Computed values

According to HSEsol, In5AlAs6 (No. 8) has a calculated band gap of 0.71 eV.
According to DFT-PBE, Pb2HfTiO6 (P4mm) (remark: doubtful) has a mean electron effective mass of 1.05 m_e.
According to DFT-PBEsol, Sc2ZrAs2Se2 (Pmmm) (+4.5% biaxial strain in the (010) plane, other dimensions held) has a mean distance to the nearest neighbour of 2.692 Å, a shortest distance from Se to its first shell of neighbours of 2.676 Å and a longest distance from Se to its first shell of neighbours of 2.803 Å.
At the DFT-PBE level, LiF (lithium fluoride) shows a volume of 8.6 Å³/atom. When it is measured, the volume is 8.17 Å³/atom (diffraction).
At the DFT-PBEsol level, HgLiC12 (No. 191) shows a volume of 12.0 Å³/atom.
According to DFT-PBE, MoTi3Si4 (No. 6) has a density of states within about 0.2 eV of the Fermi level of 0.599 states/eV per atom.
According to DFT-PBEsol, Cu2NbYSi4 (No. 99) has a density of 5.650 g/cm³, a mean distance to the nearest neighbour of 2.511 Å, a lattice constant a of 3.632 Å, a lattice constant c of 9.387 Å and a mean distance from the Nb site to its 12 nearest neighbours of 2.766 Å.
At the rev-vdW-DF2 level, PbK2ClF6 (No. 225) (pressurized to 1 GPa) shows a volume of 20.7 Å³/atom.
According to PET-OMat-S (machine-learned potential), Hf (hafnium) (No. 225) has a shear modulus (Hill average) of 39.14 GPa, a Young's modulus (Hill average) of 102.4 GPa, an elastic constant C11 of 116.0 GPa, an elastic constant C12 of 75.51 GPa and an elastic constant C44 of 60.73 GPa. Experiment gives Hf (hcp, P63/mmc) a shear modulus of 56 GPa. Experiment gives Hf (hexagonal, P63/mmc) a Young's modulus of 138 GPa (298 K).
According to DFT-r2SCAN, AlHf (No. 187) (remark: without LO-TO splitting) has a highest zone-center phonon frequency of 305 cm-1.
According to DFT-PBE, ordered Hf0.25Ti0.75Si (No. 6) ((001) in-plane biaxial strain of +1%) has a density of states within about 0.2 eV of the Fermi level of 0.291 states/eV per atom.
At the DFT-r2SCAN level, NbTaCSi (R3m) (at 2.5 GPa) shows a density of states within about 0.2 eV of the Fermi level of 0.631 states/eV per atom and a mean Fermi velocity of 5.146 10⁵ m/s.